Simulation summary

With LDA, we obtain for YAl2N3 (space group P-3m1) a volume per atom of 12 A^3/atom. With GFN1-xTB (tight binding), we obtain for ordered Si0.5Sn0.5 (space group No. 8) a volume per atom of 27 A^3/atom. Calculations on cesium tin(IV) iodide (space group No. 225) with r2SCAN yield a volume per atom of 46 A^3/atom. Experiment gives it a volume of 43.67 Å³/atom (293 K, diffraction). With LAK, we obtain for vanadium dioxide (space group No. 225) (at a pressure of 6 GPa) a volume per atom of 9 A^3/atom. Experiment gives VO2 (P21/c) at ambient pressure a volume of 9.79 Å³/atom (diffraction). Calculations on TiCrC2 (space group R-3m) (-0.8% biaxial strain in the (0001) plane) with PET-MAD-S 1.6 (machine-learned potential) yield a volume per atom of 9 A^3/atom. With PET-OMat-S (machine-learned potential), we obtain for face-centered cubic hafnium a volume per atom of 22 A^3/atom. When Hf (P63/mmc) is measured, the volume is 22.35 Å³/atom (diffraction). With PBEsol+D3, we obtain for Cs2PbO3 (space group Cmc21) (at 2 GPa) a volume per atom of 21 A^3/atom. Calculations on BiNbS2Se2 (space group P3m1) with PBE+D3(BJ) yield a volume per atom of 22 A^3/atom. Calculations on GePdPtSi (space group No. 6) (at a pressure of 7.5 GPa) with PBEsol yield a volume per atom of 15 A^3/atom. Calculations on Sr2HfTiO6 (space group Amm2) (-1.2% uniaxial strain along [100]) with PBEsol yield a volume per atom of 13 A^3/atom. With PBEsol, we obtain for GeSiTiZr (space group No. 6) ((001)-plane biaxial strain: +1.5%) a volume per atom of 17 A^3/atom. Calculations on GeSi2O6 (space group C2) (-4.5% biaxial strain in the (001) plane) with rigid-ion Morse (force field) yield a volume per atom of 13 A^3/atom. With r2SCAN, we obtain for AlInAu2Sb4 (space group P222) a volume per atom of 24 A^3/atom. Calculations on S4Se4Sn3Ti (space group No. 8) (uniaxially strained by +1.5% along [100]) with PBEsol yield a volume per atom of 24 A^3/atom. With Stillinger-Weber (force field), we obtain for ordered CdTe0.75Se0.25 (space group No. 215) ((111)-plane biaxial strain: +1.5%) a volume per atom of 33 A^3/atom. Calculations on Ge2Te5Y2 (space group No. 164) (P-3m1 atomic arrangement with 29% mixed pairs) with rVV10 yield a volume per atom of 32 A^3/atom. With PBE, we obtain for Bi2GeSe2Te2 (space group No. 119) a volume per atom of 31 A^3/atom. Calculations on AlAs2In2N (space group No. 156) with MACE-MPA-0 (machine-learned potential) yield a volume per atom of 22 A^3/atom. With PBE, we obtain for ordered Hf0.6Zr0.4C (space group No. 166) (uniaxially strained by -1% along [0001]) a volume per atom of 13 A^3/atom. With PBEsol, we obtain for indium oxide (space group No. 152) a volume per atom of 12 A^3/atom. In the lab, In2O3 (R-3c) shows a volume of 12.61 Å³/atom (diffraction). Calculations on lead telluride (space group No. 194) with PET-MAD-S 1.6 (machine-learned potential) yield a volume per atom of 35 A^3/atom. As measured, PbTe (Fm-3m) has a volume of 33.73 Å³/atom (diffraction). Calculations on Sn2GeSi2 (space group Imm2) (-1.2% uniaxial strain along [100]) with PBEsol yield a volume per atom of 26 A^3/atom. Calculations on AlIn2Sb3 (space group No. 8) (Cm atomic arrangement with 44% mixed pairs) with PBEsol yield a volume per atom of 33 A^3/atom. With Stillinger-Weber (force field), we obtain for ZnS (space group P63mc) (started as P63mc (form 1)) a volume per atom of 20 A^3/atom. When it is measured, the volume is 19.78 Å³/atom (16-layer polytype, diffraction).